First-principles data

We ran PBEsol on HfZrO4 in No. 115 (+1.5% (001) biaxial strain, out-of-plane dimension fixed) (remark: without LO-TO splitting) and found that its top zone-centre optical mode is 635 cm^-1.
When TaGe2Sb in No. 160 is calculated with PET-OMat-S (machine-learned potential) (remark: doubtful: it relaxed to a cell whose proportions differ from the given one's by over 8%; without LO-TO splitting), the top zone-centre optical mode is 212 cm^-1.
When PtIn2 in Fm-3m is calculated with PBE (remark: without LO-TO splitting), the top zone-centre optical mode is 130 cm^-1.
We ran GFN1-xTB (tight binding) on GeSi7C8 in No. 156 (remark: without LO-TO splitting) and found that its top zone-centre optical mode is 782 cm^-1.
When InGaAlN3 in No. 156 is calculated with PET-OMat-S (machine-learned potential) (remark: without LO-TO splitting), the top zone-centre optical mode is 742 cm^-1.
We ran PBEsol on MgZn3S4 in No. 156 (remark: without LO-TO splitting) and found that its top zone-centre optical mode is 389 cm^-1.
We ran PBE+D3(BJ) on trigonal Te in P3121 (-1.5% biaxial strain in the (11-20) plane) (remark: without LO-TO splitting) and found that its top zone-centre optical mode is 131 cm^-1. In experiments on unstrained Te (P3221), the highest zone-centre phonon is 142 cm⁻¹ (Raman).
We ran PBEsol on vacancy-ordered double perovskite Cs2PtCl6 in No. 225 (+1% strain applied along the [111] axis) (remark: without LO-TO splitting) and found that its top zone-centre optical mode is 334 cm^-1. Measurements on unstrained Cs2PtCl6 (Fm-3m) find a highest zone-centre phonon of 338.9 cm⁻¹ (low-temperature Raman).